ordered Ba0.5Sr0.5F2 in P4/mmm, no. 123, under biaxial strain of +2% in the (100) plane
functional: PBE+D3(BJ)
E_strain: 4.571 meV/atom
mean in-plane stress σ∥ (positive = tensile): 2.013 GPa

TaCo in P-6m2, no. 187
functional: PBEsol
mean Fermi velocity ⟨vF⟩: 2.767 10⁵ m/s
spin polarization near the Fermi level: -16.67 %
largest local spin magnetic moment μ_spin: 0.668 μB

ordered InP0.6As0.4 in R3m, no. 160
functional: GFN1-xTB (tight binding)
Hill shear modulus: 19.72 GPa
modulus of elasticity (Hill average): 53.44 GPa
elastic constant C11: 92.05 GPa
elastic constant C12: 48.99 GPa
elastic constant C13: 42.96 GPa
elastic constant C33: 97.29 GPa

MgAl2 in P-3m1, no. 164
functional: PBEsol
atomic volume: 18 A^3/atom

ordered In0.5Al0.5N in P3m1, no. 156, under biaxial strain of +0.5% in the (0001) plane
functional: PBE
remark: without LO-TO splitting
highest Γ-point phonon frequency: 684 cm⁻¹

Pt in Fm-3m, no. 225
functional: LDA
atomic volume: 15 A^3/atom
experiment: volume = 15.08 Å³/atom (diffraction)

MgSn5O6 in Cm, no. 8
functional: r²SCAN+D3(BJ)
formation energy: -1.6 eV per atom

NiCu4 in R-3m, no. 166
functional: PBEsol
formation energy: 0.0 eV per atom

Pb2ZrSnO6 in Amm2, -2% biaxial strain in the (100) plane
functional: LDA
CBM effective mass: 0.44 m_e

YCoGa5 in P4/mmm, no. 123
functional: PBEsol
remark: without LO-TO splitting
highest Γ-point phonon frequency: 253 cm⁻¹

FeTa2O6 in P42/mnm, no. 136, NSP calculation
functional: r²SCAN
atomic volume: 11 A^3/atom
experiment: FeTa2O6 (P42/mnm): volume = 11.58 Å³/atom (diffraction)

beta-GeTe
functional: LDA
bulk modulus B0: 58 GPa
experiment: GeTe (R3m): bulk modulus = 35 GPa (synchrotron powder XRD in a diamond anvil cell)

Al4As3P in P3m1
functional: AM05
formation energy: -0.4 eV per atom

ordered Ba0.5Ca0.5TiO3 in Fm-3m, no. 225, under biaxial strain of -1.5% in the (111) plane
functional: r²SCAN
remark: doubtful: the result may have an error that comes from the set-up or the analysis
CBM effective mass: 0.60 m_e

Sn2Ge5Si in C2
functional: PBE+D3
atomic volume: 26 A^3/atom

TiCo4Al in F-43m, no. 216
functional: EAM (force field)
remark: without LO-TO splitting
highest Γ-point phonon frequency: 402 cm⁻¹